Crystal, Symmetry, Functional, Result, experiment
orthorhombic Al2TiO5, Cmc2_1, r²SCAN, first-order pressure coefficient of the electronic gap 7.0 meV/GPa; calculated slope of Eg versus the natural logarithm of volume -1.46 eV; bulk modulus under hydrostatic loading 209 GPa, -
trigonal Sr4Rh2ZrO9, P321, r²SCAN, first-order pressure coefficient of the electronic gap 10.2 meV/GPa; calculated slope of Eg versus the natural logarithm of volume -1.12 eV; calculated dE_g^dir/d ln V -0.96 eV; bulk modulus under hydrostatic loading 110 GPa, -
Ba2Mn2F11, P32, r2SCAN+U, first-order pressure coefficient of the electronic gap -22.8 meV/GPa; calculated slope of Eg versus the natural logarithm of volume 0.91 eV; calculated dE_g^dir/d ln V 0.91 eV; volume scaling exponent of the magnetic moment 0.04; bulk modulus under hydrostatic loading 40.0 GPa, -
trigonal TiMoTe3F, P3m1, r2SCAN+rVV10, first-order pressure coefficient of the electronic gap -26.1 meV/GPa; calculated slope of Eg versus the natural logarithm of volume 0.91 eV; calculated dE_g^dir/d ln V -0.88 eV; volume scaling exponent of the magnetic moment 0.27; bulk modulus under hydrostatic loading 35.0 GPa, -
triclinic C13H12Br2N4OPb, P-1, r2SCAN+rVV10, first-order pressure coefficient of the electronic gap -90.3 meV/GPa; calculated slope of Eg versus the natural logarithm of volume 1.33 eV; calculated dE_g^dir/d ln V 0.83 eV; bulk modulus under hydrostatic loading 14.8 GPa, -
orthorhombic LaZr2F11, Ibam, r²SCAN, first-order pressure coefficient of the electronic gap 42.6 meV/GPa; calculated slope of Eg versus the natural logarithm of volume -3.46 eV; calculated dE_g^dir/d ln V -3.92 eV; bulk modulus under hydrostatic loading 81.3 GPa, -
MoOF, P3m1, r2SCAN+U+rVV10, first-order pressure coefficient of the electronic gap 9.3 meV/GPa; calculated slope of Eg versus the natural logarithm of volume -0.38 eV; calculated dE_g^dir/d ln V -0.08 eV; volume scaling exponent of the magnetic moment 0.11; bulk modulus under hydrostatic loading 41.2 GPa, -
monoclinic Hg2P2Se6, C2/c, r2SCAN+rVV10, first-order pressure coefficient of the electronic gap -52.9 meV/GPa; calculated slope of Eg versus the natural logarithm of volume 1.23 eV; calculated dE_g^dir/d ln V 1.13 eV; bulk modulus under hydrostatic loading 23.3 GPa, bulk modulus 29.7 GPa (synchrotron powder XRD in a diamond anvil cell at room temperature)
Ba3InCl3F6, P63/m, r²SCAN, first-order pressure coefficient of the electronic gap 17.1 meV/GPa; calculated slope of Eg versus the natural logarithm of volume -0.82 eV; calculated dE_g^dir/d ln V -0.82 eV; bulk modulus under hydrostatic loading 47.8 GPa, -
tetragonal NbO2, I4_1/a, r²SCAN, first-order pressure coefficient of the electronic gap -2.3 meV/GPa; calculated slope of Eg versus the natural logarithm of volume 0.53 eV; calculated dE_g^dir/d ln V 1.40 eV; bulk modulus under hydrostatic loading 229 GPa, "NbO2 (tetragonal, I41/a): bulk modulus 235.8 GPa (298 K, adiabatic, Hill average from single-crystal constants, ultrasonic pulse)"
orthorhombic La2SeS2, Cmc2_1, r2SCAN+rVV10, first-order pressure coefficient of the electronic gap -31.6 meV/GPa; calculated slope of Eg versus the natural logarithm of volume 2.29 eV; calculated dE_g^dir/d ln V 2.42 eV; bulk modulus under hydrostatic loading 72.4 GPa, -
cubic Gd2Hf2O7, Fd-3m, r²SCAN, first-order pressure coefficient of the electronic gap -10.9 meV/GPa; calculated slope of Eg versus the natural logarithm of volume 1.98 eV; calculated dE_g^dir/d ln V 2.17 eV; volume scaling exponent of the magnetic moment 0.03; bulk modulus under hydrostatic loading 182 GPa, -
cubic Ca2RuH6, Fm-3m, r²SCAN, first-order pressure coefficient of the electronic gap 21.4 meV/GPa; calculated slope of Eg versus the natural logarithm of volume -1.31 eV; calculated dE_g^dir/d ln V -1.33 eV; bulk modulus under hydrostatic loading 61.2 GPa, -
tetragonal CaCu2F12, P-4m2, r2SCAN+rVV10, first-order pressure coefficient of the electronic gap -94.4 meV/GPa; calculated slope of Eg versus the natural logarithm of volume 2.37 eV; calculated dE_g^dir/d ln V 2.37 eV; bulk modulus under hydrostatic loading 25.1 GPa, -
rhombohedral GaRhF6, R-3, r²SCAN, first-order pressure coefficient of the electronic gap 58.6 meV/GPa; calculated slope of Eg versus the natural logarithm of volume -2.96 eV; calculated dE_g^dir/d ln V -2.96 eV; bulk modulus under hydrostatic loading 50.5 GPa, -
tetragonal GdBi2O4Cl, P4/mmm, r²SCAN, first-order pressure coefficient of the electronic gap -34.3 meV/GPa; calculated slope of Eg versus the natural logarithm of volume 2.35 eV; calculated dE_g^dir/d ln V 2.35 eV; volume scaling exponent of the magnetic moment 0.01; bulk modulus under hydrostatic loading 68.5 GPa, -
orthorhombic Na2TiCl4, Pbam, r2SCAN+U, first-order pressure coefficient of the electronic gap -38.3 meV/GPa; calculated slope of Eg versus the natural logarithm of volume 1.09 eV; calculated dE_g^dir/d ln V 1.13 eV; volume scaling exponent of the magnetic moment 0.05; bulk modulus under hydrostatic loading 28.5 GPa, -
monoclinic AgAuSe4, P2/c, r²SCAN, first-order pressure coefficient of the electronic gap -63.6 meV/GPa; calculated slope of Eg versus the natural logarithm of volume 2.18 eV; bulk modulus under hydrostatic loading 34.4 GPa, -
trigonal CdZn4S5, P3m1, r²SCAN, first-order pressure coefficient of the electronic gap 20.8 meV/GPa; calculated slope of Eg versus the natural logarithm of volume -1.51 eV; calculated dE_g^dir/d ln V -1.51 eV; bulk modulus under hydrostatic loading 72.8 GPa, -
monoclinic GdCu2O4, C2/c, r²SCAN, first-order pressure coefficient of the electronic gap -4.6 meV/GPa; calculated slope of Eg versus the natural logarithm of volume 0.77 eV; calculated dE_g^dir/d ln V 0.56 eV; volume scaling exponent of the magnetic moment 0.04; bulk modulus under hydrostatic loading 167 GPa, -
Mg2FeAsO6, R3, r2SCAN+U, first-order pressure coefficient of the electronic gap 6.4 meV/GPa; calculated slope of Eg versus the natural logarithm of volume -1.19 eV; calculated dE_g^dir/d ln V -1.55 eV; volume scaling exponent of the magnetic moment 0.01; bulk modulus under hydrostatic loading 186 GPa, -
monoclinic Ga4SnSe7, Pc, r2SCAN+rVV10, first-order pressure coefficient of the electronic gap 79.4 meV/GPa; calculated slope of Eg versus the natural logarithm of volume -2.56 eV; calculated dE_g^dir/d ln V -2.42 eV; bulk modulus under hydrostatic loading 32.3 GPa, -
tetragonal Ba2ScMoO6, I4/mmm, r2SCAN+U, first-order pressure coefficient of the electronic gap -12.1 meV/GPa; calculated slope of Eg versus the natural logarithm of volume 1.92 eV; calculated dE_g^dir/d ln V 1.96 eV; volume scaling exponent of the magnetic moment 0.42; bulk modulus under hydrostatic loading 159 GPa, -
monoclinic Ba2RuF8, C2/m, r²SCAN, first-order pressure coefficient of the electronic gap -7.0 meV/GPa; calculated slope of Eg versus the natural logarithm of volume 0.34 eV; calculated dE_g^dir/d ln V 0.32 eV; volume scaling exponent of the magnetic moment 0.03; bulk modulus under hydrostatic loading 49.3 GPa, -
tetragonal Ta9O21(PO4), I-4, r²SCAN, first-order pressure coefficient of the electronic gap 20.7 meV/GPa; calculated slope of Eg versus the natural logarithm of volume -4.11 eV; calculated dE_g^dir/d ln V -2.97 eV; bulk modulus under hydrostatic loading 198 GPa, -
orthorhombic MnCr2WO8, Cmmm, r2SCAN+U, first-order pressure coefficient of the electronic gap -4.4 meV/GPa; calculated slope of Eg versus the natural logarithm of volume 1.00 eV; calculated dE_g^dir/d ln V 1.10 eV; volume scaling exponent of the magnetic moment 0.42; bulk modulus under hydrostatic loading 227 GPa, -
tetragonal Sr2CrF6, P4_2/mnm, r2SCAN+U, first-order pressure coefficient of the electronic gap -15.1 meV/GPa; calculated slope of Eg versus the natural logarithm of volume 1.02 eV; calculated dE_g^dir/d ln V 1.02 eV; volume scaling exponent of the magnetic moment 0.01; bulk modulus under hydrostatic loading 67.2 GPa, -
monoclinic C6H8CdI2N4, C2/c, r2SCAN+rVV10, first-order pressure coefficient of the electronic gap -58.0 meV/GPa; calculated slope of Eg versus the natural logarithm of volume 0.77 eV; calculated dE_g^dir/d ln V -1.58 eV; bulk modulus under hydrostatic loading 13.2 GPa, -
As2O3, P21, r2SCAN+rVV10, first-order pressure coefficient of the electronic gap -106 meV/GPa; calculated slope of Eg versus the natural logarithm of volume 1.80 eV; calculated dE_g^dir/d ln V 1.82 eV; bulk modulus under hydrostatic loading 17.0 GPa, As2O3 (P21/c): bulk modulus 21 GPa (synchrotron powder diffraction in helium to 30 GPa)
C3H3O2N4I, P-1, r2SCAN+rVV10, first-order pressure coefficient of the electronic gap -278 meV/GPa; calculated slope of Eg versus the natural logarithm of volume 3.60 eV; calculated dE_g^dir/d ln V 3.59 eV; bulk modulus under hydrostatic loading 12.9 GPa, -
monoclinic CaCr(PO4)2, C2/m, r2SCAN+U, first-order pressure coefficient of the electronic gap 22.9 meV/GPa; calculated slope of Eg versus the natural logarithm of volume -1.75 eV; calculated dE_g^dir/d ln V -1.78 eV; volume scaling exponent of the magnetic moment 0.43; bulk modulus under hydrostatic loading 76.1 GPa, -
tetragonal Cu2ZnSnS4, P-42c, r²SCAN, first-order pressure coefficient of the electronic gap 39.0 meV/GPa; calculated slope of Eg versus the natural logarithm of volume -3.01 eV; calculated dE_g^dir/d ln V -3.01 eV; bulk modulus under hydrostatic loading 77.2 GPa, "Cu2ZnSnS4 (ordered kesterite, I-4): bulk modulus 74 GPa (300 K, high-pressure powder XRD)"